{"compound": "Cu2TiAl", "space_group": "No. 225", "method": "r2SCAN meta-GGA", "E_f [eV atom⁻¹]": -0.34}
{"compound": "Li2OsNbO6", "space_group": "No. 34", "method": "r2SCAN meta-GGA", "E_f [eV atom⁻¹]": -2.11}
{"compound": "TaRhP", "space_group": "Pnma", "method": "r2SCAN meta-GGA", "E_f [eV atom⁻¹]": -0.86}
{"compound": "NiZrWO6", "space_group": "No. 149", "method": "r2SCAN+U", "E_f [eV atom⁻¹]": -2.40}
{"compound": "ZnSiN2", "space_group": "No. 122", "method": "r2SCANh", "E_f [eV atom⁻¹]": -0.98}
{"compound": "SrTiF5", "space_group": "No. 19", "method": "r2SCAN meta-GGA", "E_f [eV atom⁻¹]": -3.89}
{"compound": "Sr2FeO2(CO3)", "space_group": "No. 38", "method": "r2SCAN+U", "E_f [eV atom⁻¹]": -2.36}
{"compound": "hawleyite (CdS)", "method": "r2SCAN+rVV10", "E_f [eV atom⁻¹]": -0.78, "experiment": "formation enthalpy -147.6 kJ/mol (powder, 298 K, oxide melt drop solution calorimetry)"}
{"compound": "CaTiFe4P4", "space_group": "No. 123", "method": "r2SCAN+rVV10", "E_f [eV atom⁻¹]": -0.69}
{"compound": "RbAlSbCl7", "space_group": "No. 9", "method": "DFT (PBE)", "E_f [eV atom⁻¹]": -1.46}
{"compound": "weberite-type La3TaO7", "method": "r2SCANh", "E_f [eV atom⁻¹]": -3.67}
{"compound": "Li2AgFeCl6", "space_group": "No. 148", "method": "r2SCAN+U", "E_f [eV atom⁻¹]": -1.36}
{"compound": "Cs2Cr2Cl5F", "space_group": "No. 9", "method": "r2SCAN+U+rVV10", "E_f [eV atom⁻¹]": -1.97}
{"compound": "AlMoCl6", "space_group": "P-1", "method": "r2SCAN+rVV10", "E_f [eV atom⁻¹]": -1.56}
{"compound": "K2CoS2", "space_group": "Ibam", "method": "DFT (PBE)", "E_f [eV atom⁻¹]": -0.81}
{"compound": "Cs2NbPb2Sn3", "space_group": "No. 63", "method": "r2SCAN meta-GGA", "E_f [eV atom⁻¹]": -0.20}